DFT results

PbSn5O6 (space group P4mm) (+3% biaxial strain in the (001) plane, other dimensions held) was studied in PBE0@PBE, where its calculated smallest valence-to-conduction band gap at the same k-point equals 2.792 eV. Within HSE06@PBE, Sn<sub>3</sub>GeSi<sub>2</sub>N<sub>8</sub> (space group Pm) is found to have a calculated smallest valence-to-conduction band gap at the same k-point of 2.486 eV. K<sub>2</sub>TaNbO<sub>6</sub> (space group Pmm2) was studied in r2SCAN, where its calculated smallest valence-to-conduction band gap at the same k-point equals 2.511 eV. TlAlPAs (space group P3m1) (in the unit cell of InAlPAs) was studied in r2SCAN (remark: doubtful: the gap is so narrow that the bands may be crossed or inverted), where its calculated smallest valence-to-conduction band gap at the same k-point equals 0.019 eV. Sc<sub>3</sub>YAlN<sub>5</sub> (space group R3m) was studied in HSE03, where its calculated smallest valence-to-conduction band gap at the same k-point equals 1.975 eV. In<sub>2</sub>AlGaP<sub>4</sub> (space group P3m1) was studied in PBE+D3(BJ), where its calculated smallest valence-to-conduction band gap at the same k-point equals 0.927 eV. Within optB86b-vdW, MgSn2ZnO4 (space group P4/nmm) (at 1 GPa) is found to have a calculated smallest valence-to-conduction band gap at the same k-point of 1.582 eV. Li3Bi (space group P63/mmc) (-2.4% uniaxial strain along [0001], other dimensions held) was studied in PBE, where its calculated smallest valence-to-conduction band gap at the same k-point equals 0.976 eV. WS2 (space group P63/mmc) (+3.6% biaxial strain in the (0001) plane, other dimensions held) was studied in PBE+D3(BJ), where its calculated smallest valence-to-conduction band gap at the same k-point equals 1.420 eV. Measurements on WS2 (P63/mmc) find a smallest direct gap of 1.97 eV (roughly, as the A exciton's energy, at an unstated temperature, by spectroscopic ellipsometry, on exfoliated multilayer flakes). Within HSE06@PBE, HgZnS<sub>2</sub> (space group P3m1) (-1.6% strain applied along the [0001] axis) is found to have a calculated smallest valence-to-conduction band gap at the same k-point of 1.373 eV. Within HSE06@PBE, K<sub>3</sub>TaNb<sub>2</sub>O<sub>9</sub> (space group P4mm) (+3% strain applied along the [110] axis) is found to have a calculated smallest valence-to-conduction band gap at the same k-point of 3.981 eV. In4P3As (space group Cm) (+1% biaxial strain in the (010) plane) was studied in HSE06@PBE, where its calculated smallest valence-to-conduction band gap at the same k-point equals 0.860 eV. Within PBE, Li<sub>2</sub>AuCl<sub>3</sub> (space group P-3m1) is found to have a calculated smallest valence-to-conduction band gap at the same k-point of 1.927 eV. Within HSEsol, Pb2ScNbO6 (space group P4/mmm) is found to have a calculated smallest valence-to-conduction band gap at the same k-point of 2.328 eV. When Pb2ScNbO6 (alloy, Pm-3m) is measured, the band gap is 3.2 eV (optical absorption edge). CdZnSe<sub>2</sub> (space group P-3m1) was studied in HSE06, where its calculated smallest valence-to-conduction band gap at the same k-point equals 1.903 eV. In experiments on CdZnSe2 (alloy, F-43m), the band gap is 2.1 eV (experimental value quoted from Adachi's 2009 compilation). TlSrLaWO<sub>6</sub> (space group F-43m) (in the unit cell of KSrLaWO<sub>6</sub>) was studied in revPBE, where its calculated smallest valence-to-conduction band gap at the same k-point equals 2.545 eV.